Computed values

| compound | space group | case | theory | remark | result | experimental value |
|---|---|---|---|---|---|---|
| (11-20) InGaPSb surface | P3m1 | 8.4 Å film | DFT (PBE) | - | calculated lowest direct bandgap 1.039 eV | - |
| MgZnSi2O6 | R3 | - | MACE-MPA-0 (machine-learned potential) | - | bulk elastic modulus 179 GPa | - |
| (100) CaPd2Si2 surface | I4/mmm | 8.3 Å film | r2SCAN meta-GGA | doubtful | DOS near E_F (about ±0.2 eV) 0.564 states/eV per atom | - |
| (001) B27 TiSi surface | - | 5.0 Å film | DFT (PBEsol) | - | E_vac − E_F 4.37 eV | - |
| In3Ga2AlSb6 | P3m1 | magnesium replacing indium (Mg_{In}) (site 3 of 3), 1 in 9 | MACE-MPA-0 (machine-learned potential) | - | substitution energy E_sub -0.24 eV | - |
| (100) LaPd2Al2 surface | P4/nmm | 4.4 Å film | DFT (PBE) | - | calculated band gap 0.00 eV | - |
| ZnSiN2 | P3m1 | neutral missing nitrogen atom (v_{N}) (next to 1 Si), 36-atom cell | DFT (PBE) | - | maximum host-atom displacement 0.269 Å | - |
| Ga5Al3Se8 | P3m1 | germanium replacing aluminum (Ge_{Al}) (site 3 of 3), 1 in 9 | PBE+D3(BJ) | - | cell length a 3.774 Å; c-axis length 32.01 Å; average of the 4 shortest interatomic distances from the doping site 2.576 Å; relative change in volume per atom 0.306 % | - |
| Sc2InN3 | - | (001) slab, about 10 Å thick ({110} on the underlying cubic axes) | DFT (PBEsol) | - | ionization energy 3.81 eV | - |
| Mg2CdZn3Se6 | P3m1 | neutral missing magnesium atom (v_{Mg}) (site 1 of 2), 36-atom cell | DFT (PBEsol) | doubtful: the moment doesn't fit the electron count, so bands are partly filled on this k-mesh | total spin moment per cell 0.874 μ_B; largest single-site spin moment (m_max) 0.114 μ_B | - |
| (010) Cd3SSeTe surface | Imm2 | 8.9 Å film | DFT (PBE) | - | surface energy σ 0.24 J/m² | - |
| ZrSn3Se8 | P-3m1 | 2D sheet, 2 layers | PBE+D3(BJ) | - | cleavage energy E_cl 0.39 J/m² | - |
| ZrTiCSe | R3m | tellurium replacing selenium (Te_{Se}), 1 in 7 | RPBE | - | DOS near E_F (about ±0.4 eV) 0.384 states/eV per atom | - |
| (11-20) EuGe2-type CaSi2 surface | - | 11.6 Å film | PBE+D4 | - | E_vac − E_F 4.13 eV | - |
| wurtzite ZnTe | P63mc | - | DFT (PBEsol) | - | atomic volume 27.9 Å3/atom | volume = 27.59 Å³/atom (diffraction) |
| Mg2Cu2SnSb | Pmn21 | (100) surface, 6.5 Å film | r2SCAN meta-GGA | - | mean nearest-neighbour (NN) spacing 2.607 Å; separation of the film's two opposite outermost atomic planes 4.706 Å; shortest interatomic distance 2.541 Å | - |
| RuTe2 | Pa-3 | In substituting for Ru, 25% In | r2SCAN+rVV10 | - | DOS near E_F (about ±0.4 eV) 0.413 states/eV per atom | - |
| ZrNbCN | R3m | neutral missing niobium atom (v_{Nb}), 28-atom cell | r2SCAN meta-GGA | - | average nearest-neighbor outward relaxation at the defect site 0.098 Å; maximum host-atom displacement 0.138 Å | - |
| TiIrO4 | Cmmm | indium replacing iridium (In_{Ir}), 1 in 4 | DFT (PBE) | - | DOS near E_F (about ±0.4 eV) 0.360 states/eV per atom | - |
| Mo3Co3Ge2Si2 | Pm | - | WC | - | DOS near E_F (about ±0.4 eV) 0.899 states/eV per atom | - |
| InAl3O6 | R-3 | neutral In-on-Al antisite (site 2 of 2), 30-atom cell, from the pure elements | DFT (PBEsol) | doubtful | E_f 4.94 eV | - |
| (11-20) CdZnTe2 surface | R3m | 9.0 Å film | PBEsol+D3(BJ) | - | CBM depth below vacuum 3.87 eV | - |
| Sb2SeTe2 | P1 | neutral Te vacancy (site 1 of 4), 30-atom cell | r2SCAN+D3(BJ) | - | average nearest-neighbor outward relaxation at the defect site -0.194 Å; maximum host-atom displacement 0.621 Å | - |
| RuZnB4 | Pmm2 | - | DFT-LDA | - | DOS near E_F (about ±0.4 eV) 0.371 states/eV per atom | - |